Simulation summary

r2SCAN predicts that NaBaSi2O6 (Fm-3m, no. 225) has an energy of formation of -2.37 eV/atom.
rev-vdW-DF2 gives CaMgSi (P4/nmm, no. 129) a volume of 23.0 Å³/atom. Measurements on CaMgSi (Pnma) find a volume of 22.93 Å³/atom (296 K, diffraction).
r2SCAN, of the electrons alone, at long wavelengths predicts that RbSc5Te8 (C2/m, no. 12) has a birefringence of 0.355 and a refractive index of 3.085.
HSE06 predicts that Cs2Sn2BrCl5 (Pc, no. 7) has a theoretical band gap of 3.31 eV.
r2SCAN+rVV10 gives La4PoO4Se (P4/mmm) a volume of 21.6 Å³/atom.
r2SCAN predicts that Y5Ru2 (C2/c, no. 15) has a spin polarisation of the current, negative for the minority spin of 0.0 %, a lowest plasma frequency of any direction of 1.54 eV, a highest plasma frequency of any direction of 1.93 eV, a resistivity times mean free path of 34.0 10⁻¹⁶ Ω m², a resistivity times mean free path, along the best axis of 30.3 10⁻¹⁶ Ω m² and a resistivity times mean free path, along the worst axis of 43.2 10⁻¹⁶ Ω m².
HSE06 gives LiGaSe2 (I-42d, no. 122) a theoretical least direct gap of 3.18 eV. In the lab, LiGaSe2 (I-42d) shows a band gap of 3.4 eV (powder, optical band gap).
HSE06+D3 predicts that AgCdGaTe3 (Cm, no. 8) has a volume of 30.7 Å³/atom.
r2SCAN predicts that CuTl2 (I4/mcm, no. 140) has a density of 11.85 g/cm³, an energy above competing phases of 190 meV/atom, a cohesive energy of 2.50 eV/atom and a states at Fermi level of 0.40 per eV per atom.
r2SCAN+rVV10 predicts that Sr2Pr5Pt7 (Cmcm) has an energy of formation of -1.07 eV/atom.
r2SCAN+rVV10 gives NaAl6Ge (Cmcm, no. 63) a spin polarisation of the current, negative for the minority spin of 0.0 %, a root-mean-square Fermi velocity of 9.54 10⁵ m/s, a lowest plasma frequency of any direction of 1.13 eV, a resistivity times mean free path of 14.1 10⁻¹⁶ Ω m², a resistivity times mean free path, along the best axis of 9.5 10⁻¹⁶ Ω m² and a resistivity times mean free path, along the worst axis of 236.8 10⁻¹⁶ Ω m².
r2SCAN with independent particles and HSE06's gap, where absorption reaches 1 per μm gives CaMg2P2 (P-3m1, no. 164) (remark: by direct transitions alone, 1.12 eV above the indirect gap) a photon energy at which absorption reaches 1 per μm of 3.21 eV.
PBEsol, Reuss's bound at 300 K predicts that CaPd2Si2 (I4/mmm) has a Reuss bulk modulus at 300 K by PBEsol of 109 GPa.
r2SCAN predicts that Na3AsS4 (R3c, no. 161) has a theoretical least direct gap of 1.94 eV.
PBE gives KHfS2 (P6_3/mmc, no. 194) a largest atomic moment of 0.14 μB, a magnetisation of 0.05 T, a size of the spin polarisation at Fermi level of 30 % and a lead of parallel spins over the best other order of 2 meV per magnetic atom.
r2SCAN predicts that ZnNi(CN)4 (P4/nmm) has an electronic permittivity of 2.83, a lowest optical vibration at Γ of 57 cm⁻¹ and a highest vibration at Γ, with the longitudinal shift of 2264 cm⁻¹.
r2SCAN predicts that yavapaiite-type BaGe(PO4)2 (C2/m) has a net moment of 0.00 μB/atom.
r2SCAN predicts that Pb2BiVO6 (Cmc2_1, no. 36) has a net moment of 0.00 μB/atom.
r2SCAN gives YTh2S (R3m, no. 160) an energy of formation of -0.95 eV/atom.
r2SCAN+rVV10 predicts that BiSeBr (Pnma) has a lowest optical vibration of 23 cm⁻¹ and a highest vibration at Γ, with the longitudinal shift of 196 cm⁻¹.
r2SCAN with independent particles and HSE06's gap, at 589 nm gives Rb2Zn2O3 (Pbam, no. 55) (gap: HSE06, wavelength: 589, thickness: 500) a refractive index at 589 nm, if that lies below the direct gap of 1.85 and a birefringence at 589 nm, if that lies below the direct gap of 0.186.
r2SCAN+rVV10 predicts that MgCdSi2As4 (I-4) has a density of 4.37 g/cm³, an energy above competing phases of -1 meV/atom and a cohesive energy of 3.43 eV/atom.
r2SCAN+rVV10 predicts that Li2NbOCl4 (C2/m, no. 12) has a lowest optical vibration of 35 cm⁻¹ and a highest vibration at Γ, with the longitudinal shift of 799 cm⁻¹.
r2SCAN+rVV10 predicts that V2O5 (Pnma, no. 62) has a lowest optical vibration of 58 cm⁻¹ and a highest vibration at Γ, with the longitudinal shift of 1111 cm⁻¹.